| crystal | symmetry | system | theory | remark | result | observed |
|---|---|---|---|---|---|---|
| magnesium metasilicate | Imm2 | sulfur dopant on an oxygen site (site 1 of 4), substitution level 1/18 | DD-PBE0 | - | theoretical largest energy gap near the Fermi level 5.985 eV; theoretical E_LUMO − E_HOMO 5.985 eV | undoped MgSiO3 (enstatite, Pbca): band gap = 8.8 eV (300 K, normal-incidence specular reflectance) |
| zirconium diselenide | P63mc | - | rev-vdW-DF2 | - | theoretical largest energy gap near the Fermi level 0.339 eV; theoretical E_LUMO − E_HOMO 0.339 eV | ZrSe2 (P-3m1): band gap = 1.18 eV |
| beta-indium monoselenide | - | mercury dopant on an indium site, substitution level 1/16 | r2SCAN+D3(BJ) | doubtful: the moment doesn't fit the electron count, so bands are partly filled on this k-mesh | theoretical largest energy gap near the Fermi level 0.572 eV; theoretical E_LUMO − E_HOMO 0.000 eV | undoped InSe (P63/mmc): band gap = 1.34 eV (single crystal, 17 K, optical absorption edge) |
| Rb2CdSe2O6 | R-3m | arsenic dopant on an oxygen site, substitution level 1/24 | HSE06 hybrid DFT | - | theoretical largest energy gap near the Fermi level 2.068 eV; theoretical E_LUMO − E_HOMO 1.706 eV; total magnetization of the cell 1 μ_B; highest spin magnetic moment among all atomic sites 0.418 μ_B | undoped Rb2CdSe2O6 (R-3m): band gap = 4.75 eV (powder, UV-vis diffuse reflectance) |
| HfSHBr | - | Ta substituting for Hf in a sheet, 1 in 9 | PBEsol+SOC | doubtful: the moment doesn't fit the electron count, so bands are partly filled on this k-mesh | theoretical largest energy gap near the Fermi level 1.675 eV; theoretical E_LUMO − E_HOMO 0.000 eV | - |
| Cs2ScTlI6 | R-3 | bromine dopant on an iodine site, substitution level 1/18 | TPSS | - | theoretical largest energy gap near the Fermi level 2.469 eV; theoretical E_LUMO − E_HOMO 2.469 eV | - |
| dolomite-type BaB2SnO6 | - | vanadium dopant on a tin site, substitution level 1/4 | TASK | - | theoretical largest energy gap near the Fermi level 1.849 eV; theoretical E_LUMO − E_HOMO 0.698 eV | - |
| W2Mo2Se5Te3 | Pm | - | DFT-LDA | - | theoretical largest energy gap near the Fermi level 0.766 eV; theoretical E_LUMO − E_HOMO 0.766 eV | - |
| barium bismuth oxyborate | P-1 | - | DFT-LDA | - | theoretical largest energy gap near the Fermi level 2.990 eV; theoretical E_LUMO − E_HOMO 2.990 eV | - |
| scheelite calcium tungstate | - | bismuth dopant on a calcium site, x_Bi = 25% | DFT-LDA | doubtful: the moment doesn't fit the electron count, so bands are partly filled on this k-mesh | theoretical largest energy gap near the Fermi level 3.513 eV; theoretical E_LUMO − E_HOMO 0.000 eV | - |
| ordered Ga0.8Al0.2As | Cm | - | HSE06@PBE | - | theoretical largest energy gap near the Fermi level 1.502 eV; theoretical E_LUMO − E_HOMO 1.502 eV | Ga0.8Al0.2As (alloy, F-43m): band gap = 1.7 eV (film, host layers of quantum well solar cell) |
| Hf3N2O3 | Cmc21 | neutral nitrogen self-interstitial, 32 atoms/cell | r2SCAN meta-GGA | doubtful | theoretical largest energy gap near the Fermi level 1.704 eV | - |
| thortveitite-type indium disilicate | - | niobium dopant on an indium site, substitution level 1/6 | AK13 | - | theoretical largest energy gap near the Fermi level 3.004 eV; theoretical E_LUMO − E_HOMO 0.817 eV | - |
| CaScCuS2Te | Cmcm | bromine dopant on a tellurium site, substitution level 1/6 | WC | - | theoretical largest energy gap near the Fermi level 0.350 eV; theoretical E_LUMO − E_HOMO 0.000 eV | - |
| ordered Cd0.2Hg0.8Te | I-4 | bromine dopant on a tellurium site (next to 4 Hg), x_Br = 20% | HSE06 hybrid DFT | - | theoretical largest energy gap near the Fermi level 0.306 eV; theoretical E_LUMO − E_HOMO 0.000 eV | undoped Cd0.2Hg0.8Te (alloy, F-43m): band gap = 0.15 eV (295 K, standard empirical value) |
| 4H-tin disulfide | - | rhodium dopant on a tin site, substitution level 1/8 | rVV10 | - | theoretical largest energy gap near the Fermi level 0.532 eV; theoretical E_LUMO − E_HOMO 0.000 eV | undoped SnS2 (4-layer polytype, P63mc): band gap = 2.22 eV (optical absorption) |